DFT results

According to r²SCAN, Ba5Bi2O2 (P4/mmm) has a lattice parameter a of 5.395 angstrom and a unit cell dimension c of 10.67 angstrom.

According to r²SCAN, TaTi2Si3 (P2/m) has a lattice parameter a of 2.850 angstrom, a b lattice parameter of 3.764 angstrom and a unit cell dimension c of 8.392 angstrom.

According to r²SCAN, a copper-for-rhodium substitution (next to 12 Rh) in YRh7 (Fm-3m) (1 in 28) has a lattice parameter a of 7.798 angstrom, a mean distance between the dopant and its 12 nearest neighbours of 2.770 angstrom and a volume change per atom of -0.102 %.

At the r²SCAN level, a phosphorus-for-arsenic substitution in Cu9SbAs2S12 (I-42m) (1 in 4) shows a lattice parameter a of 5.285 angstrom, a unit cell dimension c of 31.60 angstrom, a mean distance between the dopant and its 4 nearest neighbours of 2.109 angstrom and a volume change per atom of -0.843 %.

According to r²SCAN, CrB-type TaB has a lattice parameter a of 3.281 angstrom, a b lattice parameter of 8.695 angstrom and a unit cell dimension c of 3.157 angstrom. As measured, it has a = 3.28, b = 8.67, c = 3.15 Å (polycrystal, X-ray diffraction, on the paper's own axes).

According to GGA-PBEsol, ordered PuSe0.25S0.75 (Pm-3m) has a lattice parameter a of 5.582 angstrom.

According to r²SCAN, a titanium-for-molybdenum substitution (site 1 of 5) in TaWMo5 (I4mm) (1 in 25) has a lattice parameter a of 3.170 angstrom, a unit cell dimension c of 22.25 angstrom, a mean distance between the dopant and its 8 nearest neighbours of 2.766 angstrom and a volume change per atom of 0.003 %.

At the GGA-PBEsol level, a manganese-for-magnesium substitution in CaMg2Y3 (P4/mmm) (1 in 8) shows a lattice parameter a of 3.730 angstrom, a unit cell dimension c of 12.49 angstrom, a mean distance between the dopant and its 8 nearest neighbours of 3.076 angstrom and a volume change per atom of -1.526 %.

At the r²SCAN level, O substituting for N (site 1 of 7) in Ta3Nb4N7 (Amm2) (14.3% O) shows a lattice parameter a of 2.894 angstrom, a b lattice parameter of 2.943 angstrom, a unit cell dimension c of 35.77 angstrom, a mean distance between the dopant and its 6 nearest neighbours of 2.265 angstrom and a volume change per atom of 0.491 %.

At the r²SCAN level, Ti2RhC (R-3m) shows a lattice parameter a of 2.991 angstrom, a unit cell dimension c of 19.62 angstrom, a ρ of 6.902 g/cc, a mean nearest-neighbor separation of 2.254 angstrom and a min. internuclear distance of 2.109 angstrom.

At the HSE level, Pb substituting for Ba in BaLa2ZnO5 (I4/mcm) (1 in 4) shows a lattice parameter a of 6.914 angstrom, a unit cell dimension c of 11.59 angstrom, a mean distance between the dopant and its 10 nearest neighbours of 2.977 angstrom and a volume change per atom of 0.590 %.

According to HSE, La3Au3Sb4 (I-43d) has a lattice parameter a of 10.17 angstrom.